Calculated properties

- ordered W0.25Mo0.75Te2 (Imm2), +1% uniaxial strain along [100]: PBE hole mass (harmonic mean over directions) 1.250 m_e
- CuPTe2 (R3m), at 4 GPa: PBE volume 20.9 Å³ per atom
- lithium hexafluoroniobate (LiNbF6) (R-3): PBEsol volume 14.9 Å³ per atom
- CdZn3F8 (C2/m): PET-MAD-S 1.6 (machine-learned potential) lowest optical phonon at the zone centre (negative if imaginary) 51.38 cm⁻¹
- Bi4IO4P (C2/m): SevenNet-l3i5 (machine-learned potential) (remark: without LO-TO splitting) top optical phonon 446 cm⁻¹
- niobium nitride (NbN) (I41md): SevenNet-l3i5 (machine-learned potential) elastic constant C44 109.5 GPa, Poisson's ratio (Hill average) 0.274, longitudinal speed of sound in a polycrystal 7.528 km/s, transverse speed of sound in a polycrystal 4.201 km/s, elastic Debye temperature 624.7 K [expt.: NbN (hexagonal epsilon-NbN, P63/mmc): Poisson's ratio = 0.272 (ceramic, 300 K, ultrasonic interferometry), longitudinal speed of sound = 8.77 km/s (ceramic, 300 K, ultrasonic interferometry), transverse speed of sound = 4.91 km/s (ceramic, 300 K, ultrasonic interferometry), Debye temperature = 738 K (ceramic, 300 K, from elastic constants, ultrasonic interferometry)]
- BiLiO6SnTi (R3), +1.5% uniaxial strain along [11-20]: r2SCAN volume 12.1 Å³ per atom
- AuSn3 (Pm-3m): PET-MAD-S 1.6 (machine-learned potential) (remark: without LO-TO splitting) top optical phonon 116 cm⁻¹
- Li2O7P2Pt (Imma): PBE density 4.033 g/cm³, mean distance to the nearest neighbour 1.658 Å, lattice constant a 6.503 Å, lattice constant b 13.21 Å, lattice constant c 7.340 Å, mean distance from the Pt site to its 4 nearest neighbours 2.054 Å
- tetragonal rutile tin dioxide: HSE06@PBE calculated band gap 2.73 eV [expt.: band gap = 3.62 eV (rutile, 298 K)]
- RbSrLaMoO6 (F-43m): PBE density 5.228 g/cm³, mean distance to the nearest neighbour 2.202 Å, lattice constant a 8.619 Å, mean distance from the Mo site to its 6 nearest neighbours 1.933 Å
- scandium oxychloride (ScOCl) (P4/nmm): PBEsol static permittivity 43.8
- HfN2Ta (P4/nmm): PET-MAD-S 1.6 (machine-learned potential) energy of formation -1.47 eV per atom
- C (R-3): Tersoff (force field) (remark: doubtful) bulk modulus 385 GPa [expt.: C (diamond, Fd-3m): bulk modulus = 460 GPa]
- HfSe4V (Cmmm): HSEsol largest spin moment on one atom 1.766 μB
- NiAs-type manganese antimonide: PBEsol (remark: not the ground state) density of states within about 0.2 eV of the Fermi level 0.936 states/eV per atom, mean Fermi velocity 3.766 10⁵ m/s, largest spin moment on one atom 3.340 μB [expt.: ordered moment = 3.3 μB (powder, for Mn, 293 K, form factor extrapolated to H = 0, neutron diffraction)]